Within DD-r²SCANH with spin-orbit coupling, monoclinic MgIrSbS3 in P21 is found to have a calculated electronic band gap of 1.75 eV.

Within hybrid DFT (HSE06), (SF3)(BF4) in I23 is found to have a calculated electronic band gap of 7.88 eV.

Within r²SCAN+rVV10, orthorhombic Zn3(CN2)2(OH)F in Imm2 is found to have a calculated electronic band gap of 3.05 eV.

hexagonal WO2 in P-6m2 was studied in hybrid DFT (HSE06), where its calculated electronic band gap equals 1.72 eV.

tetragonal PbSe2 in I4/mcm was studied in hybrid DFT (HSE06) (remark: without spin-orbit coupling), where its calculated electronic band gap equals 0.13 eV.

WSiP3 in R3m was studied in hybrid DFT (HSE06), where its calculated electronic band gap equals 0.86 eV.

Within hybrid DFT (HSE06), Cu2BeGeS4 in I-42m is found to have a calculated electronic band gap of 1.65 eV.

orthorhombic SnTe in Pnma was studied in HSE06 with spin-orbit coupling, where its calculated electronic band gap equals 0.37 eV. When SnTe (rock salt, Fm-3m) is measured, the band gap is 0.18 eV.

tetragonal Na4CaBi2 in I-42d was studied in G0W0 with spin-orbit coupling, where its calculated electronic band gap equals 1.03 eV.

Sc2O2Se in I4/mmm was studied in HSEsol, where its calculated electronic band gap equals 1.88 eV.

tetragonal CdIn2SiP4 in I-42m was studied in DD-RSH-CAM with spin-orbit coupling, where its calculated electronic band gap equals 2.08 eV.

ZnCoS2 in I-42d was studied in DFT (r2SCAN), where its calculated electronic band gap equals 1.38 eV.